CaBrCl (P2/m, #10), 1:1 superlattice
functional: r2SCAN
crystal density: 2.778 g/cc
average nearest-neighbor distance: 2.794 Å
a: 6.578 Å
cell parameter along the b axis: 4.257 Å
unit cell dimension c: 6.654 Å
cell angle beta (conventional cell): 94.36 deg

SiGeC6 (P-4m2), 1 + 1 superlattice
functional: PBE
crystal density: 4.275 g/cc
average nearest-neighbor distance: 1.711 Å
a: 2.832 Å
unit cell dimension c: 8.367 Å
average distance between Ge and its 4 nearest neighbours: 1.909 Å
average distance between Si and its 4 nearest neighbours: 1.840 Å

ordered Si0.5Ge0.5 (Pmma, #51), 2:2 superlattice
functional: PBEsol
crystal density: 3.929 g/cc
average nearest-neighbor distance: 2.383 Å
a: 3.920 Å
cell parameter along the b axis: 3.925 Å
unit cell dimension c: 5.534 Å
average distance between Si and its 4 nearest neighbours: 2.383 Å

PtPdTe2Se2 (P2/m, #10), 1:1 superlattice
functional: PBE+D3(BJ)
crystal density: 9.017 g/cc
average nearest-neighbor distance: 2.596 Å
a: 4.987 Å
cell parameter along the b axis: 3.882 Å
unit cell dimension c: 6.801 Å
cell angle beta (conventional cell): 91.50 deg

Pd2NiPtGe4 (Pm), 1 + 1 superlattice
functional: PBEsol
crystal density: 10.29 g/cc
average nearest-neighbor distance: 2.437 Å
a: 5.617 Å
cell parameter along the b axis: 3.578 Å
unit cell dimension c: 6.078 Å
cell angle beta (conventional cell): 90.09 deg

Ti2MoWCN (Pmm2), 2 + 2 superlattice
functional: r2SCAN
crystal density: 8.848 g/cc
average nearest-neighbor distance: 2.043 Å
a: 4.187 Å
cell parameter along the b axis: 4.277 Å
unit cell dimension c: 8.417 Å
average distance between Mo and its 3 nearest neighbours: 2.095 Å

MnFeS2O8 (C2/m, #12), 1:1 superlattice
functional: PBE
crystal density: 3.408 g/cc
average nearest-neighbor distance: 1.589 Å
a: 8.171 Å
cell parameter along the b axis: 5.357 Å
unit cell dimension c: 6.744 Å
cell angle beta (conventional cell): 90.73 deg

ordered CoNiSi0.5Ge1.5 (P1, #1), 2:2 superlattice
functional: PBE
crystal density: 7.622 g/cc
average nearest-neighbor distance: 2.327 Å
a: 5.346 Å
cell parameter along the b axis: 5.952 Å
unit cell dimension c: 6.589 Å
average distance between Ni and its 10 nearest neighbours: 2.578 Å

ordered Ba0.5Sr0.5Te0.25Se0.75 (P4mm, #99), 2:2 superlattice
functional: PBE
crystal density: 4.674 g/cc
average nearest-neighbor distance: 3.225 Å
a: 6.623 Å
unit cell dimension c: 13.19 Å
average distance between Ba and its 6 nearest neighbours: 3.336 Å
average distance between Sr and its 6 nearest neighbours: 3.278 Å

ordered In0.5Al0.5N (P3m1, #156)
functional: PBEsol
crystal density: 5.463 g/cc
average nearest-neighbor distance: 1.953 Å
a: 3.307 Å
unit cell dimension c: 5.449 Å
average distance between In and its 4 nearest neighbours: 2.115 Å

ordered Cd0.75Zn0.25Te0.25S0.25Se0.5 (Pm, #6), 3:3 superlattice
functional: PBEsol
crystal density: 5.544 g/cc
a: 6.933 Å
cell parameter along the b axis: 4.242 Å
unit cell dimension c: 22.00 Å
cell angle beta (conventional cell): 90.01 deg
average distance between S and its 4 nearest neighbours: 2.496 Å

C15 HfFe2
functional: PBE
crystal density: 11.34 g/cc
average nearest-neighbor distance: 2.609 Å
a: 6.979 Å
average distance between Fe and its 6 nearest neighbours: 2.467 Å
lab value: a = 7.02 Å

ordered In0.5Ga0.5P0.5Sb0.25As0.25 (Pmm2, #25), 2:2 superlattice
functional: PBE
crystal density: 4.907 g/cc
average nearest-neighbor distance: 2.523 Å
a: 4.182 Å
cell parameter along the b axis: 4.235 Å
unit cell dimension c: 23.99 Å
average distance between As and its 4 nearest neighbours: 2.583 Å

MnPtSe2 (Pmma, #51)
functional: PBEsol
crystal density: 9.616 g/cc
average nearest-neighbor distance: 2.550 Å
a: 5.519 Å
cell parameter along the b axis: 3.638 Å
unit cell dimension c: 7.017 Å
average distance between Se and its 6 nearest neighbours: 2.616 Å

SrBaHfSnO6 (P4/mmm, #123), 2:2 superlattice
functional: LDA
crystal density: 7.589 g/cc
average nearest-neighbor distance: 2.196 Å
a: 4.080 Å
unit cell dimension c: 16.25 Å
average distance between Hf and its 6 nearest neighbours: 2.040 Å
average distance between Sn and its 6 nearest neighbours: 2.034 Å

PdFe2 (I4/mmm)
functional: PBE
crystal density: 9.111 g/cc
average nearest-neighbor distance: 2.617 Å
a: 2.646 Å
unit cell dimension c: 11.36 Å
average distance between Pd and its 14 nearest neighbours: 2.828 Å

Pt2NiPdSi2 (P-4m2, #115), 1:1 superlattice
functional: PBEsol
crystal density: 11.62 g/cc
average nearest-neighbor distance: 2.410 Å
a: 3.921 Å
unit cell dimension c: 5.681 Å
average distance between Pd and its 4 nearest neighbours: 2.456 Å
average distance between Ni and its 4 nearest neighbours: 2.387 Å

L10 NiPd, 1:1 superlattice
functional: PBEsol
crystal density: 10.88 g/cc
average nearest-neighbor distance: 2.589 Å
a: 2.663 Å
unit cell dimension c: 3.553 Å
average distance between Ni and its 12 nearest neighbours: 2.614 Å
average distance between Pd and its 12 nearest neighbours: 2.614 Å

Y2MnNiO6 (P-6m2, #187), 1:1 superlattice
functional: LDA
crystal density: 5.548 g/cc
average nearest-neighbor distance: 1.925 Å
a: 3.476 Å
unit cell dimension c: 11.08 Å
average distance between Mn and its 5 nearest neighbours: 1.932 Å
average distance between Ni and its 5 nearest neighbours: 1.926 Å

WN (P6_3/mmc, #194)
functional: PBE
crystal density: 16.10 g/cc
average nearest-neighbor distance: 2.194 Å
a: 2.848 Å
unit cell dimension c: 5.811 Å
average distance between W and its 6 nearest neighbours: 2.194 Å
lab value: WN (hexagonal, P-6m2): density 15940 kg/m³

MnFeCo4Ni2 (P3m1, #156), 1:1 superlattice
functional: PBEsol
crystal density: 9.267 g/cc
average nearest-neighbor distance: 2.419 Å
a: 2.453 Å
unit cell dimension c: 15.95 Å
average distance between Fe and its 12 nearest neighbours: 2.472 Å
average distance between Mn and its 12 nearest neighbours: 2.432 Å

VCo2Sn (Fm-3m)
functional: PBEsol
crystal density: 9.133 g/cc
average nearest-neighbor distance: 2.570 Å
a: 5.935 Å
average distance between V and its 8 nearest neighbours: 2.570 Å
lab value: a = 5.96 Å (L2_1 Heusler)

PdRh (R-3m), 1 + 1 superlattice
functional: PBEsol
crystal density: 12.42 g/cc
average nearest-neighbor distance: 2.703 Å
a: 2.707 Å
unit cell dimension c: 13.23 Å
average distance between Pd and its 12 nearest neighbours: 2.705 Å
average distance between Rh and its 12 nearest neighbours: 2.705 Å

ordered Al0.5In0.5GaNAs (Pmm2, #25), 1:1 superlattice
functional: PBEsol
crystal density: 5.511 g/cc
average nearest-neighbor distance: 2.146 Å
a: 3.589 Å
cell parameter along the b axis: 3.690 Å
unit cell dimension c: 10.45 Å
average distance between In and its 2 nearest neighbours: 2.184 Å

ordered Ta1.5Nb1.5CN2 (Pmm2, #25), 2:2 superlattice
functional: PBEsol
crystal density: 11.51 g/cc
average nearest-neighbor distance: 2.209 Å
a: 2.964 Å
cell parameter along the b axis: 8.564 Å
unit cell dimension c: 10.25 Å
average distance between Nb and its 6 nearest neighbours: 2.231 Å

Cd3STeSe (Pmm2, #25), 1:1 superlattice
functional: PBEsol
crystal density: 5.522 g/cc
average nearest-neighbor distance: 2.597 Å
a: 4.344 Å
cell parameter along the b axis: 13.05 Å
unit cell dimension c: 6.109 Å
average distance between Se and its 4 nearest neighbours: 2.654 Å

Sn2SeS (P21/c), 2 + 2 superlattice
functional: rev-vdW-DF2
crystal density: 5.558 g/cc
average nearest-neighbor distance: 2.694 Å
a: 8.239 Å
cell parameter along the b axis: 4.371 Å
unit cell dimension c: 11.56 Å
cell angle beta (conventional cell): 90.05 deg

PtNiSiGe (P2_1, #4), 2:2 superlattice
functional: LDA
crystal density: 10.66 g/cc
average nearest-neighbor distance: 2.349 Å
a: 5.388 Å
cell parameter along the b axis: 5.823 Å
unit cell dimension c: 7.037 Å
cell angle beta (conventional cell): 90.06 deg

ordered Cs0.5Rb0.5Br (P4/mmm, #123), 3:3 superlattice
functional: r2SCAN
crystal density: 4.153 g/cc
average nearest-neighbor distance: 3.652 Å
a: 4.223 Å
unit cell dimension c: 25.43 Å
average distance between Cs and its 8 nearest neighbours: 3.707 Å
average distance between Rb and its 8 nearest neighbours: 3.618 Å

ordered Y2Al0.5Ga0.5N3 (P-3m1, #164), 1:1 superlattice
functional: PBE
crystal density: 5.773 g/cc
average nearest-neighbor distance: 2.318 Å
a: 3.344 Å
unit cell dimension c: 15.93 Å
average distance between Al and its 6 nearest neighbours: 2.231 Å
average distance between Ga and its 6 nearest neighbours: 2.259 Å

ordered YAlSi0.5Ge0.5 (C2/m, #12), 2:2 superlattice
functional: PBE
crystal density: 4.582 g/cc
average nearest-neighbor distance: 2.768 Å
a: 10.39 Å
cell parameter along the b axis: 4.035 Å
unit cell dimension c: 11.50 Å
cell angle beta (conventional cell): 90.01 deg

ordered PbSnTe0.5S0.5Se (P4/mmm, #123), 2:2 superlattice
functional: r2SCAN
crystal density: 6.918 g/cc
average nearest-neighbor distance: 3.003 Å
a: 4.347 Å
unit cell dimension c: 24.63 Å
average distance between S and its 6 nearest neighbours: 3.027 Å
average distance between Te and its 6 nearest neighbours: 3.124 Å